When SrHfSb2Te2 (P4mm) (-0.75% biaxial strain in the (100) plane) is calculated with LDA (VWN), the calculated E_gap is 0.00 eV.

When YGaAl2N4 (C2/m) (+1% uniaxial strain along [100]) is calculated with HSE06@PBE, the calculated E_gap is 3.07 eV.

Measurements on InAs0.5Sb0.5 (alloy, zinc blende, F-43m) find a band gap of 0.11 eV (film, 5 K, magneto-infrared transmission). When ordered InAs0.5Sb0.5 (P3m1) is calculated with HSEsol, the calculated E_gap is 0.00 eV.

We ran RPBE on AlSbNP (P3m1) and found that its calculated E_gap is 0.00 eV.

When InAlO3 (P6_3/mmc) is calculated with HSE06@PBE, the calculated E_gap is 3.74 eV.

We ran PBEsol on CdZnS2 (P3m1) (+3% biaxial strain in the (10-10) plane) and found that its calculated E_gap is 0.96 eV.

When Rb2Mg2SbBi (P4mm) is calculated with GW (G0W0 from PBE), the calculated E_gap is 0.97 eV.

Experimentally, unstrained RuSi (P213) has a band gap of 0.31 eV (activated resistivity). We ran GW (G0W0 from PBE) on FeSi-type ruthenium monosilicide (-0.75% biaxial strain in the (001) plane) (remark: doubtful: the step to a band edge, which was taken from another method's bands, may not hold here) and found that its calculated E_gap is 0.36 eV.

When ZrSiC2 (Cm) is calculated with GLLB-SC, the calculated E_gap is 0.83 eV.

We ran r²SCAN on ordered Ti0.5Zr0.5Se2 (P-6m2) and found that its calculated E_gap is 0.00 eV.

When HfZrMo2Si2 (Pmc2_1) is calculated with LDA, the calculated E_gap is 0.00 eV.

We ran PW91 on ZrMoS4 (P-6m2) (-0.8% uniaxial strain along [0001]) and found that its calculated E_gap is 0.00 eV.